Calculated properties

Calculations on In3AlGaAs5 (Cm) with r2SCAN+D3(BJ)-ATM (remark: doubtful: it includes the strain energy of another functional's geometry) yield an energy of formation of -0.42 eV/atom. With SevenNet-0 (machine-learned potential), we obtain for an atomically thin sheet of WMoTe₄ (Pmn2₁) (number of layers: 1) (remark: doubtful: it includes the strain energy of another functional's geometry) an energy of formation of -0.27 eV/atom. With MACE-MPA-0 (machine-learned potential), we obtain for Ga₅P₄Sb (Imm2) an energy of formation of -0.35 eV/atom. With PBEsol, we obtain for Al₃In₅O₁₂ (P1) (remark: doubtful: it includes the strain energy of another functional's geometry) an energy of formation of -2.24 eV/atom. With PBEsol, we obtain for ScAl₂N₃ (Cmc2₁) an energy of formation of -1.58 eV/atom. Calculations on Co₂NiSi₆ (P-3m1) with LDA (remark: doubtful: it includes the strain energy of another functional's geometry) yield an energy of formation of -0.59 eV/atom. With r2SCAN, we obtain for monoclinic Cu₂GeS₃ (remark: doubtful: it includes the strain energy of another functional's geometry) an energy of formation of -0.43 eV/atom. In the lab, it shows a formation enthalpy of -213.7 kJ/mol (298 K, EMF with Cu4RbCl3I2 solid electrolyte). With PBE, we obtain for Hf₃SnSe₃S₅ (Cm) (remark: doubtful: it includes the strain energy of another functional's geometry) an energy of formation of -1.18 eV/atom. With SCAN, we obtain for WMo₃Se₈ (Pmm2) (remark: doubtful: it includes the strain energy of another functional's geometry) an energy of formation of -0.63 eV/atom. Calculations on Ti2GeSi3 (C2) with MACE-MPA-0 (machine-learned potential) yield an energy of formation of -0.50 eV/atom. With MACE-MPA-0 (machine-learned potential), we obtain for CdCrTe₂ (R3m) an energy of formation of -0.17 eV/atom. With PBE, we obtain for Zr₄Sc₂GaTe₂ (Amm2) (remark: doubtful: it includes the strain energy of another functional's geometry) an energy of formation of -0.66 eV/atom. With PBE, we obtain for TaWSi₄ (Cmmm) (remark: doubtful: it includes the strain energy of another functional's geometry) an energy of formation of -0.38 eV/atom. Calculations on Cs₄Ba₃Na₅ (Amm2) with MACE-MPA-0 (machine-learned potential) (remark: doubtful: it relaxed to a cell whose proportions differ from the given one's by over 8%) yield an energy of formation of 0.09 eV/atom. With LDA, we obtain for Na2Au3 (Immm) (remark: doubtful: it includes the strain energy of another functional's geometry) an energy of formation of -0.20 eV/atom. Calculations on monoclinic LiYO₂ (P2₁/c) with PBE (remark: doubtful: it includes the strain energy of another functional's geometry) yield an energy of formation of -2.95 eV/atom.